DFT results

Cs2ScCl5 [P4/mmm] by PBEsol => formation energy per atom -2.18 eV per atom
IrCuAl [Imma] by PET-OMAD-S (machine-learned potential) => bulk modulus 200 GPa
MgScAl6 [P4/mmm], +1% biaxial strain in the (001) plane by revTPSS => atomic volume 17.4 Å3/atom
Sc2AsSb [P63/mmc] by HSE03 => density of electronic states g(E) within roughly 0.2 eV on either side of the Fermi level 0.159 states/eV per atom
NiPtBi3 [P21/m], -0.75% uniaxial strain along [001] by PBEsol => density of electronic states g(E) within roughly 0.2 eV on either side of the Fermi level 0.523 states/eV per atom, strain-induced change in total energy 0.269 meV atom⁻¹, applied uniaxial stress (σ > 0 for tension) -0.345 GPa
Zr2W2N3 [C2/m], +0.8% uniaxial strain along [100] by r2SCAN+SOC => calculated band gap 0.00 eV
Sb4As2SeS2 [P-1], P-1 order by r2SCAN (remark: doubtful: it includes the strain energy of another functional's geometry) => energy relative to the ordered C2/m structure -0.462 meV atom⁻¹
CoCu2 [P-3m1], -3% biaxial strain in the (0001) plane by PBEsol => density of electronic states g(E) within roughly 0.2 eV on either side of the Fermi level 0.747 states/eV per atom, average electron speed at the Fermi level 3.995 10⁵ m/s, spin polarization ratio near the Fermi energy -48.65 %, maximum spin magnetic moment on a single atom 1.410 Bohr magnetons, MAE per atom (> 0 for easy axis) 0.010 meV atom⁻¹, Ku 0.146 MJ/m³
Pb4SSeTe2 [Imm2] by HSE06 => atomic volume 31.6 Å3/atom
Ti2TaAl3 [Cmmm], -1.2% uniaxial strain along [100] by PBEsol => atomic volume 15.9 Å3/atom
Co2PtCu [P4mm] by PET-OMat-S (machine-learned potential) => atomic volume 12.4 Å3/atom
Na2HCl [P4/mmm] by LDA (remark: without LO-TO splitting) => top zone-centre optical mode 538 1/cm
Ti5As3 [P63/mcm] by SevenNet-0 (machine-learned potential) => formation energy per atom -0.94 eV per atom
LuSe2 [C2/m] by HSE06 => calculated band gap 1.65 eV
PtAuAg2 [R-3m], +2.4% uniaxial strain along [0001], other dimensions held by r2SCAN (remark: doubtful) => strain-induced change in total energy 5.684 meV atom⁻¹
orthorhombic LaTiO3 [Pnma], -1.6% uniaxial strain along [001] by PET-OMAD-S (machine-learned potential) => atomic volume 12.2 Å3/atom; vs observed: unstrained LaTiO3 (Pnma): volume = 12.52 Å³/atom (diffraction)